Simulation summary

Ruddlesden–Popper LiLaTiO4, (100) facet, film thickness 9.4 Å by HSE06+D3(BJ)-ATM → calculated band gap 3.82 eV
alpha-quartz GeO2 in P3_121, No. 152, (0001) facet, film thickness 9.4 Å by HSE06 → calculated band gap 4.78 eV; vs experiment: bulk GeO2 (hexagonal, quartz type, P3121): band gap 6.6 eV
monoclinic ordered W0.5Mo0.5Se2 in C2/m, No. 12, freestanding sheet, 2 layers thick by HSE06 → calculated band gap 1.68 eV; vs experiment: W0.5Mo0.5Se2 (monolayer, P63/mmc): optical gap 1.63 eV (monolayer, 12 K, photoluminescence)
monoclinic CdGeI4 in Pm, No. 6 by HSE06@PBE (remark: doubtful: the step to a band edge, which was taken from another method's bands, may not hold here) → calculated band gap 2.57 eV
trigonal beryllium zinc oxide (BeZnO2) in P3m1, No. 156, (11-20) facet, film thickness 8.9 Å by HSE06@PBE → calculated band gap 4.19 eV
orthorhombic Cd2SiO4 in Pbam, No. 55, (010) facet, film thickness 4.9 Å by r2SCAN → calculated band gap 0.79 eV
MnB2 in P6/mmm by revPBE (remark: not the ground state) → calculated band gap 0.00 eV; vs experiment: band gap 0 eV (a metal, no gap)
CoNi3Ag4Cu8 in P3m1 by LDA → calculated band gap 0.00 eV